Calculated properties

When monoclinic Pa2MgCa3N6 (C2/m) is calculated with r2SCAN meta-GGA, the calculated band gap is 1.54 eV.
When triclinic PdTeI2 (P-1) is calculated with r2SCAN+rVV10, the calculated band gap is 0.23 eV.
We ran r2SCAN+rVV10 on orthorhombic Pm2LiCsS4 (Cmcm) (remark: 4f levels left out) and found that its calculated band gap is 2.11 eV.
When tetragonal MnLiF4 (I41md) is calculated with HSE06 hybrid DFT, the calculated band gap is 3.88 eV.
We ran HSE06 hybrid DFT on rhombohedral Sc3DyLi4Se8 (R-3m) (remark: 4f levels left out) and found that its calculated band gap is 2.09 eV.
We ran r2SCAN meta-GGA on Ca2Ag (I4/mcm) and found that its calculated band gap is 0.00 eV.
When orthorhombic BaSe3 (barium triselenide) (Cmcm) is calculated with HSE06 hybrid DFT, the calculated band gap is 0.92 eV. Experiment gives BaSe3 (P-421m) a band gap of 1.6 eV (powder, optical absorption edge).
When Na3Ba2YbBiSb2 (Amm2) is calculated with HSE06 hybrid DFT, the calculated band gap is 1.24 eV.
When Na2ThSnTe4 (P2/m) is calculated with HSE06 hybrid DFT, the calculated band gap is 1.14 eV.
We ran HSE06 hybrid DFT on trigonal NaTe3 (P-3c1) and found that its calculated band gap is 0.95 eV.
When CaCo2CP (Cmcm) is calculated with r2SCAN meta-GGA, the calculated band gap is 0.00 eV.
When hexagonal GaCa3As3 (P63/m) is calculated with r2SCAN+rVV10, the calculated band gap is 1.38 eV.
When monoclinic Ni3TeO6 (nickel orthotellurate) (P21/c) is calculated with HSE06 hybrid DFT, the calculated band gap is 3.48 eV. When Ni3TeO6 (R3) is measured, the band gap is 2.6 eV (single crystal, optical transmittance).
When Na2CeNp2S6 (C2/m) is calculated with r2SCAN+rVV10, the calculated band gap is 0.19 eV.
We ran HSE06 hybrid DFT on tetragonal Zn3CuRb4F12 (I4/mmm) and found that its calculated band gap is 4.13 eV.
We ran HSE06 hybrid DFT on trigonal Ta2Ni2Mg2O9 (P-3c1) and found that its calculated band gap is 5.09 eV.
When trigonal ZrNpCaO6 (P-31c) is calculated with HSE06 hybrid DFT, the calculated band gap is 3.85 eV.
We ran HSE06 hybrid DFT on monoclinic Ac2LaCs3O6 (C2/m) and found that its calculated band gap is 3.81 eV.
When cubic MoKCs2Br6 (Fm-3m) is calculated with HSE06 hybrid DFT, the calculated band gap is 3.46 eV.
We ran HSE06 hybrid DFT on monoclinic CuBiSrTe3 (P21/m) and found that its calculated band gap is 1.26 eV.
When tetragonal Sr4SbSe2Cl (I4/mmm) is calculated with HSE06 hybrid DFT, the calculated band gap is 1.70 eV.
When monoclinic Pt5Rh5Mo2 (C2/m) is calculated with r2SCAN meta-GGA, the calculated band gap is 0.00 eV.
We ran HSE06 hybrid DFT on rhombohedral C12H30IN6NaO6 (R-3) and found that its calculated band gap is 4.96 eV.
When AgPd2F6 (P42/mnm) is calculated with HSE06 hybrid DFT, the calculated band gap is 1.02 eV.